Simulation summary

Experiment gives Fe2 Ni1 Pt1 (L1_0, P4/mmm) a saturation magnetisation of 1.66 T (film on MgO, nominal 25 at.% Ni, SQUID magnetometry). Within DFT (r2SCAN), Fe2 Ni1 Pt1 [P4/mmm] is found to have a site magnetic moment (max.) of 3.13 μB, a μ_0M_s of 1.64 T, a modulus of the electron spin polarization P(EF) of 51 % and an energy of the lowest non-ferromagnetic order relative to the ferromagnetic state of 102.2 meV per magnetic atom.

N2 Ni1 Ti1 [R-3m] was studied in DFT (r2SCAN), where its calculated density equals 6.03 g/cm3 and its cohesion energy equals 5.61 eV/atom.

Cu1 F6 K2 Mo1 [P21/c] was studied in r2SCAN+U, where its calculated direct band gap equals 1.93 eV.

In the lab, Ca1 Mg2 Sb2 (P-3m1) shows a volume of 28.51 Å³/atom (diffraction). Ca1 Mg2 Sb2 [P-3m1] was studied in r2SCAN+rVV10, where its volume per atom equals 28.1 A^3/atom.

Within DFT (r2SCAN), delafossite LuAgO2 is found to have an electronic contribution to the dielectric constant from r2SCAN of 4.79.

Within PBE+U, Gd2 Ge2 O12 Si1 W1 [C2] is found to have a calculated density of 6.63 g/cm3.

Within r2SCAN+U, Cr1 F6 K2 Sn1 [I4/mmm] is found to have an E_f of -2.67 eV/atom.

Mo6 S8 Sn1 [R-3] was studied in DFT-PBEsol, where its E_f equals -0.74 eV/atom.

Within DFT-PBE, NiMnCr2O6 [R3] is found to have a volume per atom of 9.7 A^3/atom.

Experimentally, CuFe2O4 (spinel) has a saturation moment per atom of 0.186 μB. Within r2SCAN+rVV10, inverse spinel cupric ferrite [Imma] is found to have a magnetic moment of 0.14 Bohr magnetons per atom.

Experiment gives CuAlCl4 (Pna21) a volume of 25.06 Å³/atom (293 K, diffraction). CuAlCl4 [P-42c] was studied in DFT-PBE, where its volume per atom equals 26.7 A^3/atom.

Ga1 Ir1 Y1 [Pnma] was studied in DFT (r2SCAN), where its shear modulus equals 34 GPa and its elastic modulus (E) equals 95 GPa.